Calculated properties

CuIn3 (Pm-3m) by MACE-MPA-0 (machine-learned potential) -> energy relative to the C2/m structure 99.67 meV/atom
FeNiSn2 (P6/mmm), 3 GPa by PBEsol -> calculated band gap 0.0 eV
SnSe (Pnma), in the SnS lattice by rev-vdW-DF2 -> mean distance to the nearest neighbour 2.749 Å, mean distance from the Se site to its 3 nearest neighbours 2.786 Å
Y2GeSiO7 (Cm), -1% uniaxial strain along [001] by PBEsol -> hole mass (harmonic mean over directions) 2.671 m_e, energy relative to the unstrained cell 0.504 meV/atom, uniaxial stress, positive in tension -1.079 GPa
BaFe2P2O8 (P-1), under uniaxial strain of +1.6% in the [010] direction by r2SCAN -> magnetic moment 0.6 μB per atom
CuMnSb (I-4m2), +2% axial strain along [110] at fixed cross-section by PBE -> mean distance to the nearest neighbour 2.656 Å, shortest distance from Sb to its first shell of neighbours 2.656 Å, longest distance from Sb to its first shell of neighbours 2.656 Å
HfSiO4 (Fmmm), under uniaxial strain of -0.8% in the [010] direction by MACE-MPA-0 (machine-learned potential) -> volume 24 Å³ per atom; vs lab value: unstrained HfSiO4 (I41/amd): volume = 10.73 Å³/atom (diffraction)
MgGeO2 (P4mm) by rev-vdW-DF2 -> hole mass (harmonic mean over directions) 1.691 m_e
Zr2SC MAX phase by LDA -> density of states within about 0.2 eV of the Fermi level 0.193 states/eV per atom
ScIn2N3 (Cmc21), under uniaxial strain of -1% in the [001] direction by PBEsol -> volume 15 Å³ per atom
W2MoO9 (Cmmm), +2% axial strain along [010] at fixed cross-section by PBEsol -> energy relative to the unstrained cell 6.434 meV/atom, uniaxial stress, positive in tension 7.176 GPa
Na2Bi2Fe2O7 (P-3m1) by PBE+U -> lattice constant a 5.965 Å, lattice constant c 8.019 Å